Computed values

1. Al4PAs2Sb (Pmm2): GFN1-xTB (tight binding) volume per atom 22 Å³/atom
2. TiMgO3 (P4mm), at p = 5 GPa: HSEsol calculated electronic band gap 4.4 eV [measured: TiMgO3 (R-3) at ambient pressure: band gap 3.7 eV (298 K)]
3. wurtzite GaN (P63mc): PBE (remark: without LO-TO splitting) highest phonon wavenumber at q = 0 (without LO–TO splitting) 653 cm⁻¹ [measured: highest zone-centre phonon 692 cm⁻¹ (300 K, inelastic x-ray scattering)]
4. Cu3Ir3V2 (P-4m2), at p = 5 GPa: BLYP magnetization M 0.2 μB/atom
5. GaFe2InO6 (P-3m1), AFM, alternating (0001) planes: PBE+U calculated min. direct gap 0.750 eV
6. NbSbBr (P3m1), (0001) plane strained biaxially by -0.5%: vdW-DF-cx DOS near EF (about ±0.2 eV) 0.649 states/eV per atom, average vF 3.676 10⁵ m/s, strain energy 0.436 meV per atom, ⟨σ∥⟩ (tension positive) -0.803 GPa
7. Pt2Pd2GeSi3 (Pm), at 5 GPa: PBEsol volume per atom 15 Å³/atom
8. Al2Ir (P4/mmm), uniaxially strained by +0.5% along [110]: MACE-MPA-0 (machine-learned potential) volume per atom 17 Å³/atom
9. Bi5SbTe9, 2D form, biaxial in-plane strain ε = +1%: r2SCAN+rVV10 IP 5.5 eV
10. SnCr2Ba3O9 (P63mc): PBE+U magnetization M 0.3 μB/atom
11. NbKSe2 (P63/mmc), (0001) plane strained biaxially by -3%: GW (G0W0@PBE) calculated electronic band gap 1.1 eV
12. BaCaVO4 (I4mm), -1.5% biaxial strain in the (100) plane: PBEsol c 12.51 Å, ρ_calc 5.362 g cm⁻³, average nearest-neighbour interatomic distance 2.082 Å, minimum first-shell distance around Ca 2.495 Å, maximum distance from Ca to its first-shell neighbors 2.697 Å, (100) out-of-plane strain 1.198 %
13. Ag3IBr2 (P-3m1): PBE lattice constant a 4.225 Å, c 10.22 Å, ρ_calc 6.412 g cm⁻³, average nearest-neighbour interatomic distance 2.960 Å
14. SnNiAg2 (Pm): r2SCAN (remark: doubtful: it includes the strain energy of another functional's geometry) E_form 0.1 eV per atom
15. Si2C (Fd-3m): PBEsol volume per atom 11 Å³/atom
16. ordered Mg0.5Zn0.5O (P3m1), P3m1 ordered phase, 50% dissimilar pairs: SevenNet-0 (machine-learned potential) total energy with respect to the P3m1 configuration with 38% unlike-atom pairs -1.710 meV per atom
17. ordered ZnSe0.5Te0.5 (P3m1): PBEsol minimum optical phonon frequency ω_min at the Γ point (imaginary modes negative) 43.97 cm⁻¹
18. FePb2H6 (Fm-3m): PBE VRH shear modulus G 9.29 GPa, Young's modulus E in the Hill approximation 26.32 GPa, elastic constant C11 94.13 GPa, elastic constant C12 32.18 GPa, elastic constant C44 2.85 GPa
19. ordered CdSe0.5Te0.5 (P3m1): GW (G0W0@PBEsol) calculated min. direct gap 0.800 eV
20. Sn2NiCoCu4 (Amm2), uniaxially strained by +1.2% along [001]: PBE lattice constant a 4.309 Å, cell parameter along the b axis 5.324 Å, c 9.708 Å, ρ_calc 9.084 g cm⁻³, average nearest-neighbour interatomic distance 2.578 Å, minimum first-shell distance around Cu 2.521 Å
21. Mg2SiGeN4 (Pc), (010) plane strained biaxially by +1.5%: PBEsol maximum distance from Mg to its first-shell neighbors 2.138 Å, (010) out-of-plane strain -1.071 %
22. SrZrFe4 (F-43m), at 8 GPa: PBE lattice constant a 7.118 Å, ρ_calc 7.407 g cm⁻³, average nearest-neighbour interatomic distance 2.654 Å, minimum first-shell distance around Sr 2.952 Å, maximum distance from Sr to its first-shell neighbors 3.082 Å, ΔV/V0 -7.666 %
23. Al3Ga2InN6 (P3m1), (11-20) plane strained biaxially by -2.4%: MACE-MPA-0 (machine-learned potential) volume per atom 11 Å³/atom
24. TiZrHf3N5 (Imm2): SevenNet-l3i5 (machine-learned potential) E_form -1.8 eV per atom